First-principles data

Task: estimate the DFT-HSE06 result for barium orthosilicate (Imm2, #44).
Answer: theoretical band gap 4.71 eV

Task: estimate the DFT-r2SCAN result for palladium(II) fluoride (Cmmm, #65).
Answer: ΔEf -1.32 eV per atom
In the lab, PdF2 (P42/mnm) shows a formation enthalpy of -495 kJ/mol (at 298 K, by solution calorimetry).

Q: What does r²SCAN+rVV10 give for Na3Sr3GaP4 (P6_3mc, #186)?
A: The ΔEf is -0.96 eV per atom.

Q: What does DFT-r2SCAN give for bismuth sulfide (P2_1/m, #11)?
A: The calculated density is 6.39 g/cm^3, the E_hull (compound itself excluded from the hull) is 44 meV atom⁻¹ and the cohesive energy is 3.07 eV per atom.
In experiments on Bi2S3 (Pnma), the cohesive energy is 1393.7 kJ/mol (298 K, standard enthalpy of atomisation). In experiments on Bi2S3 (bismuthinite, Pnma), the density is 6.78 g/cm³.